Calculated properties

r2SCAN+rVV10 run on cubic silicon tetrafluoride [I-43m, cubic] finished: atomic volume = 14.4 Å³ per atom; vs lab value: volume 15.83 Å³/atom (diffraction)
r2SCAN run on tetragonal Fe4Hf4Ge7 [I4/mmm, tetragonal] finished: atomic volume = 15.3 Å³ per atom
r2SCANh run on hexagonal RhZrSb [P63/mmc, hexagonal] finished: atomic volume = 18.5 Å³ per atom
r2SCAN run on Li2BaSiS4 [I-42m] finished: atomic volume = 22.0 Å³ per atom